Simulation summary

rhombohedral potassium metaniobate, +1.5% uniaxial strain along [1-100] by r2SCAN → ΔE vs. the undeformed cell 1.039 meV/atom, tension-positive uniaxial stress 1.679 GPa
intermetallic TaW (space group No. 67) by PBEsol → volume 17 Å3/atom
Na2Ba2BiSb (space group P-4m2) by r2SCAN (remark: doubtful) → reciprocal of the direction-averaged inverse hole effective mass 1.102 m_0
mercury zinc sulfide (Hg4ZnS5) (space group No. 119) by r2SCAN → lowest zone-center optical phonon frequency (negative if imaginary) 13.73 cm^-1
Pt2S3Te (space group No. 156) by LDA → D(E) averaged from about 0.2 eV below to about 0.2 eV above EF 0.226 states/eV per atom
PoO2 (space group Fm-3m), +3% biaxial strain in the (001) plane by LDA+SOC (remark: without LO-TO splitting) → highest-frequency Γ mode without LO–TO splitting 457 cm^-1
argutite (germanium oxide), -2% uniaxial strain along [110] by HSE06 → calculated Eg 3.9 eV; vs expt.: unstrained GeO2 (rutile, P42/mnm): band gap 4.68 eV
P2O (space group No. 62) by r²SCAN+D3(BJ) → D(E) averaged from about 0.4 eV below to about 0.4 eV above EF 0.225 states/eV per atom
potassium rubidium bismuth fluoride (KRb2BiF6) (space group No. 146) by SevenNet-l3i5 (machine-learned potential) → volume 23 Å3/atom; vs expt.: KRb2BiF6 (Fm-3m): volume 20.56 Å³/atom (diffraction)
Rh2O3(II)-type indium sesquioxide, -0.75% uniaxial strain along [010] by r²SCAN+D4 → lowest zone-center optical phonon frequency (negative if imaginary) 95.47 cm^-1, average high-frequency dielectric constant 4.635, n_avg (long-wavelength limit, mean over directions) 2.153; vs expt.: unstrained In2O3 (Ia-3): refractive index 1.95 (at 1250 nm); unstrained In2O3 (bixbyite, Ia-3): electronic permittivity 4.6
intermetallic TaVMn4Ga2 (space group No. 139) by MACE-MPA-0 (machine-learned potential) (remark: without LO-TO splitting) → highest-frequency Γ mode without LO–TO splitting 269 cm^-1
Ga3AlAs2Sb2 (space group Pmm2) by HSE06 → lowest zone-center optical phonon frequency (negative if imaginary) 55.50 cm^-1
Al4GaSb4As (space group No. 44) by vdW-DF-cx → CBM effective mass 0.10 m_0
intermetallic TiPtZn (space group No. 63) by vdW-DF2 → D(E) averaged from about 0.2 eV below to about 0.2 eV above EF 0.626 states/eV per atom
intermetallic Rh6CuNiAl4 (space group No. 139) by r2SCAN (remark: without LO-TO splitting) → highest-frequency Γ mode without LO–TO splitting 375 cm^-1
Sn2Ge2S2TeSe (space group No. 6) by LDA (remark: without LO-TO splitting) → highest-frequency Γ mode without LO–TO splitting 251 cm^-1
AgAlTe2 (silver aluminum ditelluride) (space group No. 115) by SG4 (remark: doubtful) → static dielectric constant ε0 11
Mg2NbAu3 (space group P4/mmm) by r2SCAN → D(E) averaged from about 0.4 eV below to about 0.4 eV above EF 0.424 states/eV per atom, ω_max(Γ) of the simulation cell 296.6 cm^-1
Ag2Pd2SnSb (space group P4mm) by MACE-MPA-0 (machine-learned potential) → elastic stiffness constant C11 92.54 GPa, elastic stiffness constant C12 92.80 GPa, elastic stiffness constant C13 67.68 GPa, elastic stiffness constant C33 87.73 GPa, elastic stiffness constant C44 13.88 GPa
Ba2HFCl2 (space group No. 115) by HSE06 → calculated Eg 5.1 eV
Cu2CdPbS2Se2 (space group No. 42) by PBEsol → θD^el 207.9 K
intermetallic Nb5Cu (space group No. 65), on the lattice of V5Cu by PBEsol → D(E) averaged from about 0.2 eV below to about 0.2 eV above EF 0.765 states/eV per atom
WSTe (space group C2/m) by rev-vdW-DF2 → D(E) averaged from about 0.2 eV below to about 0.2 eV above EF 0.334 states/eV per atom
Zn4Se3Te (space group No. 8) by PBEsol → heat of formation -0.6 eV atom⁻¹